Simulation summary

| formula | symmetry | functional | remark | result | lab value |
|---|---|---|---|---|---|
| ThBeSi | P63/mmc | DFT (PBE) | - | volumetric mass density 7.86 g/cm³; E_coh per atom 5.51 eV atom⁻¹; Fermi-level density of states 0.21 per eV per atom | - |
| gold(III) oxide (Au2O3) | Fdd2, orthorhombic | HSE06 hybrid DFT | - | ΔH_f 0.1 eV atom⁻¹ | formation enthalpy -13 kJ/mol, or -0.027 eV per atom (by differential scanning calorimetry) |
| MnTcCl6 | R-3, rhombohedral | r2SCAN+U | - | largest atom-resolved magnetic moment 4.46 μB; magnetization 0.13 T; ferromagnetic stabilization energy relative to the lowest competing magnetic order -59 meV per magnetic atom | - |
| rubidium hexachlorostannate (Rb2SnCl6) | Fm-3m, cubic | G0W0 with the Bethe-Salpeter equation (from r2SCAN) | - | calculated optical energy gap from BSE on top of G0W0 4.30 eV; G0W0-BSE energy of the first direct exciton 4.30 eV; calculated excitonic binding energy entering the optical bandgap 1.05 eV | optical gap 4.42 eV (powder, diffuse reflectance) |
| KFeS2 | C2/c | HSE06 hybrid DFT | - | calculated minimum direct band gap 2.59 eV | - |
| Rh3TlPbS2 | R-3m | r2SCAN meta-GGA | - | volumetric mass density 9.82 g/cm³; ΔE vs. competing phases 25 meV atom⁻¹; Fermi-level density of states 0.24 per eV per atom | - |
| K2LiFeCl6 | P2_1/c, monoclinic | r2SCAN+U+rVV10 | - | average volume per atom 23 A^3/atom | - |
| Tm(OH)2Cl | P21/m | DFT (PBE) | 4f levels left out | calculated minimum direct band gap 4.77 eV | - |
| FeSeS | P2_1/c, monoclinic | r2SCAN meta-GGA | - | rigidity modulus 116 GPa; modulus of elasticity in tension 272 GPa | - |
| RbTaS3 | Cmc2_1, orthorhombic | r2SCAN meta-GGA | - | average volume per atom 29 A^3/atom | - |
| KGdPd6 | Fm-3m, cubic | r2SCAN meta-GGA | - | average volume per atom 18 A^3/atom | - |
| tantalum oxynitride (TaON) | P2_13, cubic | r2SCAN meta-GGA | - | volumetric mass density 11.17 g/cm³; ΔE vs. competing phases 353 meV atom⁻¹; E_coh per atom 7.02 eV atom⁻¹ | - |